Experiment gives EuTe (Fm-3m) a = 6.598 Å (298.15 K). rock-salt europium telluride (Fm-3m, no. 225) was studied in r²SCAN+rVV10, where its lattice parameter a equals 6.507 Å.

Experiment gives EuMg2Sb2 (P-3m1) a = 4.695, c = 7.724 Å (X-ray diffraction). EuMg₂Sb₂ (europium magnesium antimonide) (P-3m1, no. 164) was studied in BLYP, where its lattice parameter a equals 4.782 Å and its cell length c equals 7.880 Å.

In the lab, ZnSe (F-43m) shows a = 5.667 Å (cubic). sphalerite zinc selenide was studied in optB86b-vdW, where its lattice parameter a equals 5.691 Å.

Experiment gives Ba2BiInS5 (Cmc21) a = 4.253, b = 18.252, c = 12.685 Å (293 K, diffraction, on the paper's own axes). Ba₂BiInS₅ (barium bismuth indium sulfide) (Cmc2₁, no. 36) was studied in r²SCAN+rVV10, where its lattice parameter a equals 4.173 Å, its b equals 18.319 Å and its cell length c equals 12.796 Å.

Experiment gives TiPd3 (P63/mmc) a = 5.49, c = 8.98 Å (DO24). Within LAK, Ni3Ti-type TiPd₃ is found to have a lattice parameter a of 5.617 Å and a cell length c of 9.174 Å.

In experiments on Tl4CdI6 (P4/mnc), a = 9.232, c = 9.601 Å (293 K, diffraction). Within rVV10, Tl₄CdI₆ (thallium cadmium iodide) (P4/mnc, no. 128) is found to have a lattice parameter a of 9.263 Å and a cell length c of 9.715 Å.

Experiment gives NaVSi2O6 (C2/c) a = 9.634, b = 8.741, c = 5.296 Å (on the paper's own axes). Within LAK, NaVSi₂O₆ pyroxene is found to have a lattice parameter a of 9.683 Å, a b of 8.739 Å, a cell length c of 5.322 Å and a lattice angle β of 106.89 deg.

Experiment gives GeI2 (P-3m1) a = 4.249, c = 6.833 Å (hexagonal, single crystal). CdI2-type germanium diiodide was studied in OFR2, where its lattice parameter a equals 4.196 Å and its cell length c equals 6.913 Å.

As measured, GdAgGe (P-62m) has a = 7.165, c = 4.234 Å (diffraction). GdAgGe (gadolinium silver germanide) (P-62m, no. 189) was studied in LAK, where its lattice parameter a equals 7.330 Å and its cell length c equals 4.309 Å.

Experiment gives CuCl2 (C2/m) a = 6.897, b = 3.296, c = 6.816 Å (monoclinic layered, 293 K, x-ray powder diffraction, on the paper's own axes). tolbachite (copper(II) chloride) (C2/m, no. 12) was studied in LAK, where its lattice parameter a equals 7.119 Å, its b equals 3.334 Å, its cell length c equals 6.687 Å and its lattice angle β equals 121.12 deg.

When Y3Fe5O12 (Ia-3d) is measured, a = 12.376 Å. Within r²SCAN0, Y3Fe5O12 (Ia-3d) is found to have a lattice parameter a of 12.326 Å.

In experiments on Zn2SiO4 (R-3), a = 13.96, c = 9.34 Å (willemite). willemite (zinc silicate) was studied in MS2, where its lattice parameter a equals 13.943 Å and its cell length c equals 9.276 Å.

In the lab, RbH (Fm-3m) shows a = 6.04 Å (NaCl type (B1)). rock-salt rubidium hydride was studied in DFT-PBE, where its lattice parameter a equals 6.051 Å.

In experiments on BaTiO3 (Pm-3m), a = 4 Å (cubic perovskite). Within r²SCAN0, cubic perovskite barium titanate is found to have a lattice parameter a of 3.967 Å.

Measurements on BaTm2ZnO5 (Pnma) find a = 12.255, b = 5.678, c = 7.019 Å (diffraction, on the paper's own axes). Within r²SCAN0, BaTm₂ZnO₅ (barium thulium zinc oxide) (Pnma, no. 62) is found to have a lattice parameter a of 12.112 Å, a b of 5.614 Å and a cell length c of 6.941 Å.

In the lab, RbBO2 (R-3c) shows a = 13.21, c = 7.78 Å. rubidium metaborate (RbBO₂) (R-3c, no. 167) was studied in HSEsol, where its lattice parameter a equals 13.060 Å and its cell length c equals 7.703 Å.

Measurements on Ge3N4 (Fd-3m) find a = 8.213 Å (powder, X-ray diffraction). Within DFT-PBE, γ-germanium nitride is found to have a lattice parameter a of 8.316 Å.

In experiments on Ba(N3)2 (P21/m), a = 5.448, b = 4.399, c = 9.613 Å (single crystal, single-crystal X-ray diffraction, on the paper's own axes). Within r²SCAN+D4, barium azide (Ba(N₃)₂) (P2₁/m, no. 11) is found to have a lattice parameter a of 5.437 Å, a b of 4.368 Å, a cell length c of 9.599 Å and a lattice angle β of 99.33 deg.

When CsYTe3O8 (R-3) is measured, a = 7.377, c = 28.933 Å (298 K, diffraction). Within r²SCAN+rVV10, CsYTe₃O₈ (R-3, no. 148) is found to have a lattice parameter a of 7.284 Å and a cell length c of 28.860 Å.

Within r²SCAN+rVV10, Cs₂PdSe₈ (cesium palladium selenide) (I4₁/acd, no. 142) is found to have a lattice parameter a of 15.015 Å and a cell length c of 12.819 Å.

Experimentally, Os2Si3 (Pbcn) has a = 11.094, b = 8.927, c = 5.551 Å (diffraction, on the paper's own axes). Within DFT-PBEsol, osmium sesquisilicide (Os₂Si₃) (Pbcn, no. 60) is found to have a lattice parameter a of 11.133 Å, a b of 8.965 Å and a cell length c of 5.574 Å.

In experiments on CdGa2S4 (I-4), a = 5.577, c = 10.08 Å (thiogallate). defect chalcopyrite cadmium thiogallate was studied in revTPSS, where its lattice parameter a equals 5.610 Å and its cell length c equals 10.190 Å.

When LaScO3 (Pnma) is measured, a = 5.794, b = 8.095, c = 5.678 Å (295 K, on the paper's own axes). orthorhombic perovskite lanthanum scandate was studied in HSEsol, where its lattice parameter a equals 5.745 Å, its b equals 8.014 Å and its cell length c equals 5.622 Å.

When HgF2 (Fm-3m) is measured, a = 5.55 Å (fluorite type (C1)). cubic mercuric fluoride was studied in r²SCAN0, where its lattice parameter a equals 5.509 Å.